DFT results

r2SCAN run on LuPdAl (#189) finished: volume = 19 Å³ per atom
HSE06+D3 run on orthorhombic Sb2O3 (#56) finished: volume = 16 Å³ per atom; vs experiment: volume 16.56 Å³/atom (diffraction)
r²SCAN+rVV10 run on Zn2VO4 (P4122) finished: volume = 10 Å³ per atom
PBEsol run on YHf3N4 (#65) finished: volume = 12 Å³ per atom
r2SCAN run on Sr4Ga2O7 (#14) finished: volume = 15 Å³ per atom
HSE06+D3 run on Dy2Se3 (#62) finished: volume = 23 Å³ per atom
r2SCAN run on Ba5SbI4 (#87) finished: volume = 43 Å³ per atom
r²SCAN+U run on MgFeCrO4 (#91) finished: volume = 10 Å³ per atom
r²SCAN+rVV10 run on MgBe2Te3 (#36) finished: volume = 26 Å³ per atom
r²SCAN+rVV10 run on CaGeSe2 (#123) finished: volume = 24 Å³ per atom
r²SCAN+rVV10 run on In5Bi2Te (#8) finished: volume = 29 Å³ per atom
r2SCAN run on Gd2O2Te (I4/mmm) finished: volume = 20 Å³ per atom; vs experiment: volume 19.67 Å³/atom (diffraction)
r2SCAN run on MgGaAl (Pnma) finished: volume = 18 Å³ per atom
r²SCAN+rVV10 run on BiThTe (#129) finished: volume = 31 Å³ per atom
r2SCAN run on FeRhS4 (P21/c) finished: volume = 14 Å³ per atom
PBEsol run on Y8C3N (R-3m) finished: volume = 22 Å³ per atom
r2SCAN run on BaSi2B2O8 (#62) finished: volume = 12 Å³ per atom; vs experiment: volume 11.57 Å³/atom (diffraction)
r2SCAN run on LiPr4IrO8 (#65) finished: volume = 14 Å³ per atom
r²SCAN+rVV10 run on Sc2AsTe (#166) finished: volume = 23 Å³ per atom
r2SCAN run on KLiTiF6 (#14) finished: volume = 14 Å³ per atom
HSEsol run on Cd2ZnTe3 (Cc) finished: volume = 32 Å³ per atom
HSE06 run on Ba3(AsO4)2 (#166) finished: volume = 16 Å³ per atom; vs experiment: volume 15.63 Å³/atom (diffraction)
HSEsol run on LiGaSn2Se6 (#9) finished: volume = 29 Å³ per atom
r²SCANh run on Zn2Zr3O8 (#186) finished: volume = 12 Å³ per atom